Experiment gives MoFeBa2O6 (cubic double perovskite) a saturation moment per atom of 0.36 μB (polycrystal, slight Fe/Mo disorder, annealed 1300 C, magnetization). PBE+U predicts that MoFeBa2O6 (I4/mmm) has a magnetic moment of 0.40 μB per atom.

DFT-PBE predicts that ordered FeGe0.25Si0.75 (R3) has a magnetic moment of 0.47 μB per atom.

DFT-PBE gives Lu3Co3Bi4 (I-43d) a magnetic moment of 0.20 μB per atom.

DFT (r2SCAN) predicts that VOSe (Cmmm) has a magnetic moment of 0.35 μB per atom.

rev-vdW-DF2 gives NiVSi (F-43m) a magnetic moment of 0.29 μB per atom.

DFT (r2SCAN) predicts that CaTi2CrO7 (P21/m) has a magnetic moment of 0.18 μB per atom.

AM05 predicts that Fe3Ni3AlSb (Amm2) (-0.75% biaxial strain in the (001) plane) has a magnetic moment of 0.79 μB per atom.

DFT-PBEsol gives NiPtFe2 (P2/m) a magnetic moment of 1.60 μB per atom.

Experimentally, unstrained FePd3 (Cu3Au type, Pm-3m) has a saturation moment per atom of 1 μB (approximate value). DFT (LDA) predicts that FePd3 (Pm-3m) (lattice fixed to that of Co3Fe) has a magnetic moment of 0.88 μB per atom.

DFT-PBE predicts that CoAgAl2 (P4/mmm) (-2% biaxial strain in the (001) plane) has a magnetic moment of 0.11 μB per atom.

DFT-PBE predicts that Al3TiCo4 (Im-3m) has a magnetic moment of 0.10 μB per atom.

When Fe0.25Co0.25Ni0.25Pd0.25 (alloy, Fm-3m) is measured, the saturation moment per atom is 1.478 μB (magnetization isotherm at 50 K). DFT-PBE predicts that NiPdCoFe (Pmmm) has a magnetic moment of 1.38 μB per atom.